MACE-MPA-0 (machine-learned potential) gives WMo2N3 [C2/m] a G_VRH of 218.2 GPa, a Hill-averaged Young's modulus of 560.2 GPa, a VRH Poisson's ratio of 0.284, a speed of sound (longitudinal, polycrystalline) of 7.879 km s⁻¹, a polycrystalline transverse sound velocity of 4.330 km s⁻¹ and a θ_D^el of 668.5 K.
SevenNet-0 (machine-learned potential) predicts that FeB-type HfSi (uniaxial strain ∥ [100]: -1%) has an average volume per atom of 17.2 Å^3/atom. Experiment gives unstrained HfSi (Pnma) a volume of 16.97 Å³/atom (diffraction).
PET-OMat-S (machine-learned potential) gives cubic LiWO3 [Pm-3m, no. 221] a min. optical phonon freq. at Γ (imag. as negative) of -183.7 cm^-1.
DFT (r2SCAN) predicts that Sn2 Te3 Zn1 [P-3m1, no. 164] (remark: doubtful) has an electronic density of states near the Fermi level (within about 0.2 eV) of 0.166 states/eV per atom.
DFT-PBE predicts that Ge1 N8 Si2 Sn1 Zn4 [P1, no. 1] ((001) in-plane biaxial strain of -2%) has a theoretical E_g (direct) of 2.104 eV.
GFN1-xTB (tight binding) predicts that WMo3S8 [Pmm2] (remark: doubtful: it relaxed to a cell whose proportions differ from the given one's by over 8%) has a min. optical phonon freq. at Γ (imag. as negative) of 21.57 cm^-1.
DFT-PBEsol predicts that Mo1 O9 W2 [Cmmm, no. 65] (uniaxial strain ∥ [010]: -2%) (remark: doubtful: the gap is so narrow that the bands may be inverted) has an electron effective mass of 0.22 mₑ.
DFT-PBE predicts that a sheet of GeS (+1.5% biaxial strain in its plane) has an E(ε) − E(0) of 1.939 meV per atom and a mean in-plane stress (σ_xx + σ_yy)/2 (negative in compression) of 0.646 N/m.
DFT-PBE predicts that Al1 Ga2 In1 O6 [Cm, no. 8] ((001) in-plane biaxial strain of -0.8%) has an average volume per atom of 11.6 Å^3/atom.
DFT-PBEsol predicts that Mo1 Nb1 Si4 [Cmmm, no. 65] has an electronic density of states near the Fermi level (within about 0.2 eV) of 0.291 states/eV per atom.
DFT-PBEsol gives Cr1 O4 Se1 [C2/c, no. 15] (at the lattice parameters of PdSeO4) a maximum site-projected spin moment of 3.526 μB.
DFT-PBEsol predicts that Bi2 O8 Sb1 Ta1 [Cm, no. 8] ((010) in-plane biaxial strain of +0.75%) has a lattice parameter a of 15.08 Å, a b lattice parameter of 3.927 Å, a lattice constant c of 5.578 Å, a ρ of 8.531 g/cm^3, an avg. NN distance r_NN of 2.021 Å and a shortest O–X distance (X in the first shell) of 1.887 Å.
PBE0@PBE gives Ba2 Cd1 O3 [C2/c, no. 15] a theoretical E_g (direct) of 4.316 eV.
GFN1-xTB (tight binding) gives SiSn [Pmma] (-3.6% biaxial strain in the (100) plane) (remark: without LO-TO splitting) an ω_max(Γ) of 474 cm^-1.
DFT (r2SCAN) predicts that Ag2 Co1 Cu1 [P2/m, no. 10] has an electronic density of states near the Fermi level (within about 0.2 eV) of 0.405 states/eV per atom, a mean magnitude of the group velocity on the Fermi surface of 6.551 10⁵ m/s, a spin polarization ratio near the Fermi energy of -32.52 % and a maximum site-projected spin moment of 1.932 μB.
DFT-PBEsol gives Ag3As [Pm-3m] (remark: doubtful) a B_0 of 114 GPa.